formula; space group; system; measured; method; remark; result
alpha-IrV; Cmmm; -; volume 13.67 Å³/atom (diffraction); r2SCAN; -; atomic volume 13.6 Å³ per atom
hexagonal germanium carbide (GeC); P6̄m2; under biaxial strain of -3% in the (0001) plane; -; GFN1-xTB (tight binding); without LO-TO splitting; highest phonon wavenumber at q = 0 (without LO–TO splitting) 932 cm-1
orthorhombic AuBO₂; Fmmm; -; -; HSE12s; -; "computed minimum direct energy gap 2.668 eV; hole effective mass (harmonic mean over directions) 0.928 m0"
rhombohedral Ga₂MgPt₂Zn₂; R3̄m; -; -; PET-MAD-S 1.6 (machine-learned potential); -; "C44 18.88 GPa; Poisson's ratio (Voigt–Reuss–Hill average) 0.353; speed of sound (longitudinal, polycrystalline) 3.856 km s⁻¹; transverse elastic wave velocity in the polycrystal 1.837 km s⁻¹; elastic Debye temperature θ_D 244.6 K"
beta-silicon nitride; -; -; Si3N4 (amorphous): band gap 5.0 eV (298 K); MN12-SX; -; computed energy gap 5.75 eV
monoclinic PbSn₂Ta₉; C2/m; under biaxial strain of -3.6% in the (100) plane; -; vdW-DF-cx; -; computed energy gap 0.00 eV
tetragonal Hf₂MgTi; P4/mmm; -; -; HSE06; -; lowest zone-center optical phonon frequency (negative if imaginary) 79.75 cm-1
tetragonal Cl₅Cs₂ISn; I4mm; -; -; r2SCAN; without LO-TO splitting; highest phonon wavenumber at q = 0 (without LO–TO splitting) 295 cm-1
triclinic Mo₂SSe₃; P1̄; -; -; r²SCAN+rVV10; without LO-TO splitting; highest phonon wavenumber at q = 0 (without LO–TO splitting) 434 cm-1
orthorhombic AgPt₂Zn; Pmm2; -; -; rMS-RPBEl; -; atomic volume 15.2 Å³ per atom
monoclinic GaInSe₂Te; Cm; under biaxial strain of -0.75% in the (001) plane; -; PET-OMat-S+D3(BJ) (machine-learned potential); -; atomic volume 27.0 Å³ per atom
hexagonal CNbSiTi; P6₃mc; -; -; PBEsol; -; "C33 344.1 GPa; C44 160.6 GPa; Poisson's ratio (Voigt–Reuss–Hill average) 0.283; speed of sound (longitudinal, polycrystalline) 7.620 km s⁻¹; transverse elastic wave velocity in the polycrystal 4.192 km s⁻¹; elastic Debye temperature θ_D 590.7 K"
rhombohedral BaBi₂O₄; R3̄m; -; -; HSE06+D3; -; "lattice parameter a 4.010 Å; lattice parameter c 31.00 Å; mass density 7.147 g/cm^3; mean nearest-neighbour distance 2.188 Å"
chalcopyrite silver indium sulfide; -; -; -; PET-OMAD-S (machine-learned potential); without LO-TO splitting; highest phonon wavenumber at q = 0 (without LO–TO splitting) 311 cm-1
trigonal Ba₃OS₂; P3̄m1; under uniaxial strain of +1.6% in the [11̄00] direction; -; HSE06; without LO-TO splitting; highest phonon wavenumber at q = 0 (without LO–TO splitting) 302 cm-1
GeHfO3; P21/m; -; -; PBEsol; -; low-frequency dielectric constant 24.5
zincite (zinc oxide); -; under biaxial strain of -1.5% in the (101̄0) plane; ZnO (P63mc): highest zone-centre phonon 552 cm⁻¹ (the silent B1 mode, at 10 K, by inelastic neutron scattering, on a single crystal); r2SCAN; without LO-TO splitting; highest phonon wavenumber at q = 0 (without LO–TO splitting) 549 cm-1
orthorhombic nitrogen (N); Immm; -; -; r²SCAN+D4; -; atomic volume 19.8 Å³ per atom
cubic InMoNb₆; Pm3̄; -; -; PBEsol; doubtful; electronic density of states near the Fermi level (within about 0.2 eV) 0.737 states/eV per atom
monoclinic MoS₄Zr; Pm; -; -; LDA; without LO-TO splitting; highest phonon wavenumber at q = 0 (without LO–TO splitting) 391 cm-1
rhombohedral AsIr₄Sb₃Se₄; R3; -; -; SCAN; -; hole effective mass (harmonic mean over directions) 0.387 m0
Y2SnSe4; C2/m; -; -; r2SCAN; -; "lowest zone-center optical phonon frequency (negative if imaginary) 36.45 cm-1; average high-frequency dielectric constant 8.180; orientationally averaged refractive index in the long-wavelength limit 2.860"
TiRu5; P-62m; -; -; HSE06; -; electronic density of states near the Fermi level (within about 0.2 eV) 0.915 states/eV per atom
monoclinic AsPTa₂; Cm; -; -; r²SCANh; -; atomic volume 16.4 Å³ per atom
tetragonal CaGePd₃; P4mm; -; -; r²SCAN+D3(BJ)-ATM; -; "electronic density of states near the Fermi level (within about 0.2 eV) 0.244 states/eV per atom; polarization-averaged intraband plasma energy 4.499 eV; in-plane Drude plasma frequency 4.230 eV; intraband plasma frequency ω_p (E ∥ c) 4.992 eV; direction-averaged ρλ 19.93 10⁻¹⁶ Ω m²; product of resistivity and electron mean free path in the ab plane 22.26 10⁻¹⁶ Ω m²"
monoclinic Bi₂O₂Sr₂Te₃; C2/m; -; -; PBEsol; -; formation energy from the elements -1.39 eV/atom
orthorhombic Au₅Ta; Cmmm; -; -; PBEsol; -; lowest zone-center optical phonon frequency (negative if imaginary) 57.18 cm-1
monoclinic AuIn; P2₁/m; -; -; r2SCAN; -; "electronic density of states near the Fermi level (within about 0.2 eV) 0.281 states/eV per atom; avg. Fermi velocity v_F 11.66 10⁵ m/s"
orthorhombic NiPtRu₂; Cmmm; -; -; LDA; -; formation energy from the elements 0.16 eV/atom
cubic CuIrRhSi; F4̄3m; -; -; r²SCAN-L; -; atomic volume 12.8 Å³ per atom
cubic BaCaGe₂O₆; Fm3̄m; cell parameters taken from BaSrGe₂O₆; -; WC; -; computed energy gap 0.00 eV
tetragonal AlIn₄Sb₅; I4̄m2; -; -; r2SCAN; -; "lowest zone-center optical phonon frequency (negative if imaginary) 36.75 cm-1; lattice thermal conductivity at 300 K, averaged over x, y and z 10.95 W/(m·K); lattice thermal conductivity perpendicular to the c axis at 300 K 12.31 W/(m·K); average lattice thermal conductivity of the isotopically pure crystal at 300 K 11.01 W/(m·K)"